First-principles data

| Compound | Symmetry | Case | Theory | Result | measured |
|---|---|---|---|---|---|
| CdHgTe2 | Pmn21 | at 1 GPa | r2SCAN | a-axis length 4.612 Å; lattice parameter b 9.212 Å; lattice parameter c 6.505 Å; D_calc 6.827 g/cm^3; mean nearest-neighbor separation 2.818 Å; average nearest-neighbor distance at the 4-coordinate Cd site 2.817 Å | - |
| Ga4PAs2Sb | R3m | - | r2SCAN | a-axis length 4.052 Å; lattice parameter c 39.79 Å; D_calc 5.121 g/cm^3; mean nearest-neighbor separation 2.445 Å | - |
| TaNb5As2P4 | Imm2 | -3% biaxial strain in the (001) plane | r2SCAN | a-axis length 3.272 Å; lattice parameter b 3.274 Å; lattice parameter c 35.82 Å; D_calc 7.957 g/cm^3; mean nearest-neighbor separation 2.525 Å; shortest Nb–neighbor distance in the first coordination shell 2.514 Å | - |
| Ruddlesden-Popper dibarium stannate | I4/mmm | - | HSE06 | a-axis length 4.154 Å; lattice parameter c 13.26 Å; D_calc 6.637 g/cm^3; mean nearest-neighbor separation 2.229 Å | a = 4.141, c = 13.283 Å (powder); Ba2SnO4 (I4/mmm): density 6.4 g/cm³ (nanostructure, experimental, nanocrystalline powder, hydrostatic in toluene) |
| α-elemental tin | Fd-3m | - | r2SCAN | a-axis length 6.565 Å; D_calc 5.574 g/cm^3; mean nearest-neighbor separation 2.843 Å; Sn–neighbour distance averaged over the 4 closest atoms 2.843 Å | a = 6.49 Å (293 K, semiconducting tin), density 5770 kg/m³ (grey, 298 K) |
| BeZnSe2 | P-4m2 | - | r2SCAN | a-axis length 3.812 Å; lattice parameter c 5.467 Å; D_calc 4.855 g/cm^3; mean nearest-neighbor separation 2.308 Å | - |
| Zn2Cd4SeTe5 | P3m1 | -3% biaxial strain in the (0001) plane | HSE06 | a-axis length 4.355 Å; lattice parameter c 22.55 Å; D_calc 5.817 g/cm^3; mean nearest-neighbor separation 2.675 Å; shortest Cd–neighbor distance in the first coordination shell 2.667 Å; maximum distance from Cd to its first-shell neighbors 2.825 Å | - |
| Nb7Au | P4/mmm | at 16 GPa | r2SCAN | a-axis length 6.351 Å; lattice parameter c 3.292 Å; D_calc 10.60 g/cm^3; mean nearest-neighbor separation 2.765 Å; shortest Au–neighbor distance in the first coordination shell 2.823 Å; maximum distance from Au to its first-shell neighbors 3.292 Å | - |
| ThTeF2 | Pmmn | -0.8% uniaxial strain along [001] | HSE06 | a-axis length 4.199 Å; lattice parameter b 5.808 Å; lattice parameter c 6.331 Å; D_calc 8.553 g/cm^3; mean nearest-neighbor separation 2.649 Å; shortest Te–neighbor distance in the first coordination shell 3.219 Å | - |
| Pt5Zn | C2/m | - | r2SCAN | a-axis length 12.12 Å; lattice parameter b 2.773 Å; lattice parameter c 5.507 Å; D_calc 19.23 g/cm^3; mean nearest-neighbor separation 2.707 Å; angle between the a and c axes of the conventional cell 103.9 deg | - |
| Ba3HfZr2O9 | P-3m1 | - | HSE06 | a-axis length 5.920 Å; lattice parameter c 7.251 Å; D_calc 6.918 g/cm^3; mean nearest-neighbor separation 2.265 Å | - |
| Ag2Al2S3Se | C2 | - | r2SCAN | a-axis length 11.93 Å; lattice parameter b 5.748 Å; lattice parameter c 5.848 Å; D_calc 4.195 g/cm^3; mean nearest-neighbor separation 2.351 Å; angle between the a and c axes of the conventional cell 118.5 deg | - |